| Compound | Symmetry | System | Theory | Result | measured |
|---|---|---|---|---|---|
| SbTeSe | C2/m | (31-3) surface | r2SCAN+D4 | surface energy γ 0.25 J/m2 | - |
| Ba$_{2}$Zr$_{5}$O$_{9}$ | P4/mmm | - | r²SCAN | net magnetic moment μ 0.00 Bohr magnetons per atom | - |
| ordered Ba$_{0.5}$Sr$_{0.5}$O | R$\bar{3}$m | Si$_\text{i}$ | r²SCAN | lattice volume expansion due to a single silicon interstitial 21.0 Å3; M$_{tot}$(host cell + one Si atom) − M$_{tot}$(host cell) 0.00 μB | - |
| BaCuTe$_{2}$ | P4/nmm | - | r2SCAN+rVV10 | density 6.21 g/cm^3; energy above the lowest-energy combination of other phases 12 meV/atom; cohesive energy per atom 3.90 eV per atom; DOS(E$_{F}$) 0.19 per eV per atom | - |
| Pb2CoWO6 | C2/m | - | r2SCAN+U | density 9.78 g/cm^3; energy above the lowest-energy combination of other phases 19 meV/atom | - |
| La$_{3}$Si | Pnma | (011) surface | GGA-PBEsol | surface energy γ 0.88 J/m2 | - |
| Zr4TiSiSb2 | I4/mcm | - | r2SCAN+rVV10 | density 7.09 g/cm^3; energy above the lowest-energy combination of other phases -26 meV/atom; cohesive energy per atom 5.80 eV per atom; DOS(E$_{F}$) 0.68 per eV per atom | - |
| Y2Co3Al | R-3m | no spin | r²SCAN | density 6.71 g/cm^3; cohesive energy per atom 4.45 eV per atom; DOS(E$_{F}$) 0.755 per eV per atom | - |
| W$_{5}$N$_{6}$ | P6$_{3}$/mcm | (11$\bar{2}$4) surface | r²SCAN | surface energy γ 2.78 J/m2 | - |
| W31Ag | Fm-3m | (211) surface | r²SCAN | surface energy γ 3.62 J/m2 | - |
| HoVO4 | I41/amd | - | r2SCAN+rVV10 | V/N 13.0 Å3/atom | volume = 13.30 Å³/atom (diffraction) |
| Ta$_{31}$Bi | Fm$\bar{3}$m | treated as non-magnetic | r²SCAN | heat of formation 0.03 eV per atom | - |